{"compound": "Sc2V4O9", "space_group": "#165", "method": "HSE", "calculated least direct gap [eV]": 2.52, "density [g/cm³]": 4.57, "energy above competing phases [meV/atom]": 39}
{"compound": "Ca3CoMnO6", "space_group": "#15", "experimental value": "Ca3CoMnO6 (R-3c): band gap 1.73 eV (film, UV-visible absorption)", "method": "r2SCAN+U", "calculated least direct gap [eV]": 2.60}
{"compound": "tetragonal zircon bismuth vanadate", "space_group": "#141", "experimental value": "density 6.25 g/cm³ (dreyerite, X-ray)", "method": "HSE", "calculated least direct gap [eV]": 3.87, "density [g/cm³]": 6.28, "energy above competing phases [meV/atom]": -62}
{"compound": "langasite-type SNGS", "method": "r²SCAN", "calculated least direct gap [eV]": 4.30}
{"compound": "chalcopyrite lithium aluminum telluride", "method": "HSE", "calculated least direct gap [eV]": 3.13, "calculated band gap with spin-orbit coupling [eV]": 2.88}
{"compound": "AlTiTaO6", "space_group": "#102", "method": "HSE", "calculated least direct gap [eV]": 3.67}
{"compound": "double perovskite Ba2ScNbO6", "method": "HSE", "calculated least direct gap [eV]": 4.23}
{"compound": "Tl2MoF5", "space_group": "#15", "method": "HSE", "calculated least direct gap [eV]": 2.70, "density [g/cm³]": 6.50, "energy above competing phases [meV/atom]": -24}